At the PBE+U level, Gd5CuBi3 (P-62m) shows an atomic volume of 28.1 Å3/atom.
At the GGA-PBE level, Mg2CdIn2SiO8 (Cm) shows an atomic volume of 12.4 Å3/atom.
According to PET-OMAD-S (machine-learned potential), NbWAsP3 (Cm) (+2.4% (001) biaxial strain) has an atomic volume of 16.0 Å3/atom.
According to SevenNet-l3i5 (machine-learned potential), Zr5AlSb3 (P63/mcm) has an atomic volume of 21.4 Å3/atom.
At the DFT-LDA level, VMn (Pm-3m) shows an atomic volume of 11.1 Å3/atom. Experiment gives it a volume of 12.19 Å³/atom (diffraction).
At the GGA-PBEsol level, manganese titanate-II (P = 8 GPa) shows an atomic volume of 10.0 Å3/atom. In experiments on MnTiO3 (R-3) at ambient pressure, the volume is 10.89 Å³/atom (diffraction).
According to GGA-PBE, normal spinel magnesium orthostannate has an atomic volume of 11.6 Å3/atom.
According to MACE-MPA-0 (machine-learned potential), V3FeSi4 (R3) has an atomic volume of 12.6 Å3/atom.
At the GGA-PBE level, maldonite (Au2Bi) (P = 0.5 GPa) shows an atomic volume of 21.9 Å3/atom. When Au2Bi (Fd-3m) at ambient pressure is measured, the volume is 20.87 Å³/atom (diffraction).
According to DFT-LDA, anatase-type tin dioxide has an atomic volume of 13.5 Å3/atom. Measurements on SnO2 (P42/mnm) find a volume of 11.97 Å³/atom (diffraction).
According to DFT-LDA, Ti2NiCu (P21/m) (uniaxial [001] strain of +1.5%) has an atomic volume of 13.1 Å3/atom.
At the DFT-LDA level, WSi2 (Fm-3m) shows an atomic volume of 16.4 Å3/atom. Experiment gives WSi2 (I4/mmm) a volume of 13.48 Å³/atom (diffraction).
At the AM05 level, InGa4AsSb4 (R3m) shows an atomic volume of 29.3 Å3/atom.
According to GGA-PBEsol, NbMoO5 (Amm2) (-0.5% uniaxial strain along [001]) has an atomic volume of 13.3 Å3/atom.
According to GGA-PBE, HfZr2CN2 (Imm2) has an atomic volume of 12.3 Å3/atom.
At the rev-vdW-DF2 level, Ru3HgC (Pm-3m) (uniaxial [110] strain of -1%) (remark: doubtful) shows an atomic volume of 13.6 Å3/atom.
According to GGA-PBE, CSiO4 (F-43m) has an atomic volume of 13.5 Å3/atom.
At the r²SCAN level, Na2O (Pnma) (+3% uniaxial strain along [100]) shows an atomic volume of 13.1 Å3/atom. When unstrained Na2O (Fm-3m) is measured, the volume is 14.25 Å³/atom (diffraction).
According to GGA-PBE, NiIr (Fd-3m) has an atomic volume of 13.0 Å3/atom.
According to CHGNet 0.3.0 (machine-learned potential), In2PAs (P-4m2) (+1% biaxial strain in the (001) plane) has an atomic volume of 28.1 Å3/atom.
According to GGA-PBEsol, FeNi7 (Cmmm) (+2.4% uniaxial strain along [001]) has an atomic volume of 10.6 Å3/atom.
According to WC, ScAlN2 (P3m1) has an atomic volume of 12.3 Å3/atom.
According to PET-OMat-S (machine-learned potential), Li2AgSn (F-43m) has an atomic volume of 17.9 Å3/atom. In experiments on Li2AgSn (F-43m), the volume is 17.58 Å³/atom (diffraction).
According to PET-OMat-S (machine-learned potential), Ti2C (Fd-3m) (-0.5% biaxial strain in the (001) plane) has an atomic volume of 13.4 Å3/atom.
At the AM05 level, Ba3LaTa3O12 (R3m) shows an atomic volume of 13.7 Å3/atom.
According to GGA-PBE, zinc-blende cadmium sulfide (F-43m) has an atomic volume of 25.9 Å3/atom. When it is measured, the volume is 24.81 Å³/atom (diffraction).
At the PBE+D3(BJ) level, NaCu3O2 (R-3m) (P = 2.5 GPa) shows an atomic volume of 14.0 Å3/atom.
According to GGA-PBE, NaBeAs (P63/mmc) (initialized in the P63/mmc phase) has an atomic volume of 19.1 Å3/atom. In the lab, it shows a volume of 18.85 Å³/atom (diffraction).
At the GGA-PBEsol level, Mg2CdHg3O6 (R3) (+1% (0001) biaxial strain) shows an atomic volume of 15.2 Å3/atom.
According to rev-vdW-DF2, ordered W0.25Mo0.75S2 (Pmm2) (+1% (010) biaxial strain) has an atomic volume of 18.2 Å3/atom.
At the DFT-LDA level, ordered Hf0.25Ti0.75Si (Pmn21) (-1.5% (001) biaxial strain) shows an atomic volume of 14.4 Å3/atom.
At the MS2 level, InAl2P3 (Pmm2) shows an atomic volume of 22.0 Å3/atom.